Computed values

Q: What does DFT (r2SCAN) give for an isolated sheet of HfZrTaSe6?
A: The D(E) averaged from about 0.4 eV below to about 0.4 eV above EF is 0.378 states/eV per atom.

Task: estimate the BEEF-vdW result for Ti3Te5 (P-1).
Answer: D(E) averaged from about 0.4 eV below to about 0.4 eV above EF 0.754 states/eV per atom

Q: What does DFT (r2SCAN) give for Pb substituting for In (next to 3 Cu, 6 In and 2 Ni) in trigonal NiCuIn3 (P3m1) (1 out of 18)?
A: The D(E) averaged from about 0.4 eV below to about 0.4 eV above EF is 0.271 states/eV per atom.

Q: What does LAK give for monoclinic ordered Ta2Se1.5S1.5 (Pm)?
A: The D(E) averaged from about 0.4 eV below to about 0.4 eV above EF is 0.384 states/eV per atom.

Task: estimate the DFT (r2SCAN) result for a neutral Pd vacancy (site 1 of 2) in orthorhombic Ti2WPd3Ge3 (Amm2) (supercell of 36 atoms).
Answer: D(E) averaged from about 0.4 eV below to about 0.4 eV above EF 0.688 states/eV per atom

Task: estimate the DFT (r2SCAN) result for a neutral B vacancy (site 2 of 3) in Ta2NbMoB4 (Amm2) (24-atom cell).
Answer: D(E) averaged from about 0.4 eV below to about 0.4 eV above EF 0.229 states/eV per atom

Task: estimate the DFT (LDA) result for a neutral Mg vacancy (site 3 of 3) in Mg5Sc3 (Cmmm) (32-atom cell).
Answer: D(E) averaged from about 0.4 eV below to about 0.4 eV above EF 0.944 states/eV per atom

Task: estimate the rSCAN result for monoclinic ordered Sn0.125Ge0.5625Si0.3125 (Cm).
Answer: D(E) averaged from about 0.4 eV below to about 0.4 eV above EF 0.070 states/eV per atom

Q: What does r2SCAN+SOC give for Ti substituting for Ta in tetragonal Ta2Co (I4/mcm) (1 out of 16)?
A: The D(E) averaged from about 0.4 eV below to about 0.4 eV above EF is 0.885 states/eV per atom.

Q: What does r2SCAN+rVV10 give for tetragonal Ti2MnRh2AuGa2 (P-4m2)?
A: The D(E) averaged from about 0.4 eV below to about 0.4 eV above EF is 0.399 states/eV per atom.

Q: What does DFT (LDA) give for tetragonal YRhAu2 (P4/mmm)?
A: The D(E) averaged from about 0.4 eV below to about 0.4 eV above EF is 0.191 states/eV per atom.

Q: What does TM give for Zr substituting for Ca (next to 12 Au and 2 Ca) in hexagonal Ca2Au3Bi (P6/mmm) (1 out of 12) (remark: doubtful)?
A: The D(E) averaged from about 0.4 eV below to about 0.4 eV above EF is 0.364 states/eV per atom.

Task: estimate the DFT (LDA) result for orthorhombic WNiGe (Pnma).
Answer: D(E) averaged from about 0.4 eV below to about 0.4 eV above EF 0.490 states/eV per atom

Task: estimate the DFT (r2SCAN) result for Co substituting for Ni (next to 4 Mo and 8 Pt) in MoPt4Ni3 (C2/m) (1 in 12).
Answer: D(E) averaged from about 0.4 eV below to about 0.4 eV above EF 1.000 states/eV per atom, spin polarisation in the vicinity of the Fermi level -32.11 % and highest spin magnetic moment among all atomic sites 1.905 μB

Task: estimate the hybrid DFT (HSE06) result for trigonal Ba6PtNi (P-31c).
Answer: D(E) averaged from about 0.4 eV below to about 0.4 eV above EF 0.699 states/eV per atom

Q: What does DFT (r2SCAN) give for a neutral Al-on-Y antisite in cubic LaYZnAl (F-43m) (supercell of 32 atoms)?
A: The D(E) averaged from about 0.4 eV below to about 0.4 eV above EF is 0.662 states/eV per atom.

Q: What does hybrid DFT (HSE06) give for Mo substituting for Ni in β-nickel monoaluminide (1 out of 16)?
A: The D(E) averaged from about 0.4 eV below to about 0.4 eV above EF is 0.344 states/eV per atom.

Task: estimate the hybrid DFT (HSE06) result for P substituting for N in orthorhombic Ti3AuN (Cmcm) (1 out of 6).
Answer: D(E) averaged from about 0.4 eV below to about 0.4 eV above EF 0.490 states/eV per atom

Q: What does r2SCAN+SOC give for CaPtPdIn (F-43m)?
A: The D(E) averaged from about 0.4 eV below to about 0.4 eV above EF is 0.438 states/eV per atom.

Task: estimate the optB88-vdW result for tetragonal Ta5GaSi2 (I4/mcm).
Answer: D(E) averaged from about 0.4 eV below to about 0.4 eV above EF 0.290 states/eV per atom

Q: What does DFT-PBEsol give for tetragonal ordered W0.25Mo0.75 (P4/mmm)?
A: The D(E) averaged from about 0.4 eV below to about 0.4 eV above EF is 0.630 states/eV per atom.

Q: What does rev-vdW-DF2 give for BaCaZnIn (F-43m)?
A: The D(E) averaged from about 0.4 eV below to about 0.4 eV above EF is 0.742 states/eV per atom.

Task: estimate the hybrid DFT (HSE06) result for tetragonal LuFe4Al8 (I4/mmm).
Answer: D(E) averaged from about 0.4 eV below to about 0.4 eV above EF 0.325 states/eV per atom, spin polarisation in the vicinity of the Fermi level -28.24 % and highest spin magnetic moment among all atomic sites 2.529 μB
As measured, LuFe4Al8 (I4/mmm) has an ordered moment of 1.3 μB (for Fe).

Task: estimate the r2SCAN+rVV10 result for Co substituting for Ir in Ti6IrPd (Pm-3) (1 in 4).
Answer: D(E) averaged from about 0.4 eV below to about 0.4 eV above EF 1.284 states/eV per atom